We ran PBEsol on CdMnTe2 (space group Cm) and found that its volume is 31 Å³/atom.
We ran PBEsol on ScIn2AlO6 (space group R3) (+1% axial strain in the [0001] direction) and found that its lattice constant a is 5.253 Å, its lattice constant c is 14.10 Å, its density is 5.878 g/cm³, its mean distance to the nearest neighbour is 1.986 Å, its shortest distance from Sc to its first shell of neighbours is 2.039 Å and its longest distance from Sc to its first shell of neighbours is 2.198 Å.
When Zr7Co6 (space group R-3m) is calculated with MACE-MPA-0 (machine-learned potential), the lowest optical phonon at the zone centre (negative if imaginary) is 42.02 cm⁻¹.
When Ni2In2Bi (space group P3m1) is calculated with PET-OMat-S (machine-learned potential), the shear modulus (Hill average) is 10.35 GPa, the Young's modulus (Hill average) is 29.62 GPa, the elastic constant C11 is 114.1 GPa, the elastic constant C12 is 62.88 GPa, the elastic constant C13 is 60.98 GPa and the elastic constant C33 is 70.73 GPa.
When Mg16Eu2Pt7 (space group Cmmm) is calculated with PBE+U, the net moment is 0.6 μB/atom.
We ran vdW-DF-C09 on AuGaO2 (space group P4mm) and found that its density of states within about 0.2 eV of the Fermi level is 0.523 states/eV per atom.
When AlSb (space group F-43m) (on the lattice of GaSb) is calculated with PBE, the shear modulus (Hill average) is 29.02 GPa, the Young's modulus (Hill average) is 73.05 GPa, the elastic constant C11 is 77.63 GPa, the elastic constant C12 is 36.86 GPa and the elastic constant C44 is 36.77 GPa. In the lab, unstrained AlSb (F-43m) shows a shear modulus of 31.9 GPa, a C11 of 87.69 GPa (single crystal, 298 K) and a C12 of 44.27 GPa (single crystal, 300 K). In the lab, unstrained AlSb (zinc blende, F-43m) shows a C44 of 40.76 GPa (300 K). In the lab, unstrained AlSb (zincblende, F-43m) shows a Young's modulus of 79.4 GPa (isotropic polycrystal average).
When Ta2MoCo9 (space group R3m) (+0.8% biaxial strain in the (0001) plane) is calculated with PBE, the density of states within about 0.4 eV of the Fermi level is 0.967 states/eV per atom.
We ran PBE on TbNi2Sn3 (space group Pbcm) and found that its volume is 20 Å³/atom.
We ran r²SCAN+D3(BJ) on K3Ag3Bi2 (space group P-6m2) and found that its volume is 30 Å³/atom.
We ran LDA on BaH2 (space group Fm-3m) (remark: doubtful: it includes the strain energy of another functional's geometry) and found that its energy of formation is -0.6 eV/atom. As measured, BaH2 (Pnma) has a formation enthalpy of -178.7 kJ/mol (single crystal, 298 K).
When arsenopyrite-type RuSbS is calculated with HSE06@PBE, the calculated smallest direct gap is 1.807 eV.
We ran PBE on ordered CoGe0.25Si0.75 (space group Pm) (under 16 GPa) and found that its lattice constant a is 5.321 Å, its lattice constant b is 2.832 Å, its lattice constant c is 5.920 Å, its density is 7.309 g/cm³, its mean distance to the nearest neighbour is 2.248 Å and its mean distance from the Co site to its 10 nearest neighbours is 2.469 Å.
When NbWMoS6 (space group Cm) (-1.5% (010) biaxial strain) is calculated with r²SCAN+D3(BJ), the lattice constant a is 12.01 Å, the lattice constant b is 3.247 Å, the lattice constant c is 9.450 Å, the density is 5.876 g/cm³, the mean distance to the nearest neighbour is 2.401 Å and the shortest distance from Mo to its first shell of neighbours is 2.385 Å.
We ran revPBE on 2H-SiC (space group P63mc) and found that its volume is 11 Å³/atom. When it is measured, the volume is 10.34 Å³/atom (diffraction).
When L12 Pd3Sn (space group Pm-3m) is calculated with PET-MAD-S 1.6 (machine-learned potential), the energy of formation is -0.5 eV/atom.
When ordered Ta0.5Nb0.5N (space group P-3m1) (shear strain of +2.25% between the [1-100] and [0001] directions) is calculated with PBEsol, the density of states within about 0.2 eV of the Fermi level is 0.204 states/eV per atom, the energy relative to the unstrained cell is 3.657 meV/atom and the shear stress is 4.976 GPa.
When MnCrO3 (space group R3) is calculated with PET-OMat-S (machine-learned potential), the volume is 11 Å³/atom.
When CaCo6As4 (space group P-6m2) is calculated with PBE, the energy of formation is -0.4 eV/atom.
When Ca3Hf3Al2C2 (space group P-4m2) (+0.5% axial strain in the [110] direction) is calculated with MACE-MPA-0 (machine-learned potential), the energy relative to the unstrained cell is 0.245 meV/atom and the uniaxial stress, positive in tension is 0.769 GPa.
We ran LDA on CsKO (space group F-43m) (+0.8% (111) biaxial strain) and found that its energy relative to the unstrained cell is -0.018 meV/atom and its mean in-plane stress, positive in tension is 0.009 GPa.
When PdSn (space group Pnma) is calculated with PBEsol, the lattice constant a is 6.129 Å, the lattice constant b is 3.932 Å, the lattice constant c is 6.300 Å, the density is 9.850 g/cm³, the mean distance to the nearest neighbour is 2.659 Å and the shortest distance from Pd to another atom is 2.659 Å. In the lab, PdSn (Pnma) shows a = 6.13, b = 3.87, c = 6.32 Å (diffraction, on the paper's own axes).
We ran PBEsol on a 2D sheet of ordered W0.5Mo0.5Se2 (remark: doubtful) and found that its mean electron mass is 0.50 m_e.
When FeNiP (space group Pm) (+1% biaxial strain in the (010) plane) is calculated with PET-OMat-S (machine-learned potential), the volume is 11 Å³/atom.